Calculated properties

At the DFT-PBEsol level, a ZnSiPAs(11-20) slab (R3m, no. 160) (thickness t = 9.7 Å) shows a near-Fermi-level density of states (DOS, window half-width ≈ 0.2 eV) of 0.244 states/eV per atom. According to PBE+D3(BJ), a sheet of WMoS4 (Pm) (2 layers) has an energy of cleavage of 0.57 J m-2. At the MACE-MPA-0 (machine-learned potential) level, Ru2PSb (Pmn2_1, no. 31) shows a min. optical phonon freq. at Γ (imag. as negative) of 83.98 1/cm. At the WC level, a TaNb2C3(001) slab (Immm, no. 71) (thickness t = 19.0 Å) shows a near-Fermi-level density of states (DOS, window half-width ≈ 0.2 eV) of 0.390 states/eV per atom. At the HSE06@PBE level, the (11-20) surface of KCaCO3F (P-6m2) (7.7 Å film) shows a calculated smallest direct gap of 5.492 eV. According to DFT-r2SCAN, Sn_Sb in tetragonal Mn2Sb (sublattice concentration 1/8) (remark: not the ground state) has an a of 4.034 Å and an average distance from the dopant site to its 9 nearest neighbors of 2.822 Å. According to HSE06@PBE, a neutral Se-on-Te antisite in TeSe5 (P1) (30-atom cell) has a calculated largest gap near EF of 1.227 eV and a calculated occupied-unoccupied gap of 1.227 eV. At the DFT-PBEsol level, Cu_i (q = 0) in HfZrN2I2 (R3m, no. 160) (24-atom supercell) (remark: doubtful) shows a net spin magnetic moment per cell of 0.000 μ_B and a largest single-site spin moment (m_max) of 0.000 μ_B. At the DFT-PBE level, a body-centered cubic Mo(110) slab (thickness t = 8.9 Å) shows a workfunction of 4.59 eV. Experiment gives it a work function of 4.95 eV ((110) face). According to DFT (LDA), PbSbAsO6 (P312, no. 149) has a calculated smallest direct gap of 2.281 eV. At the r2SCAN+D3(BJ) level, MgCd2ZnTeSe3 (P1) shows an average volume per atom of 27.6 A^3/atom. According to DFT-PBE, the (11-20) surface of MgPbSeTe (R3m) (4.3 Å film) has a calculated band-gap energy of 1.90 eV.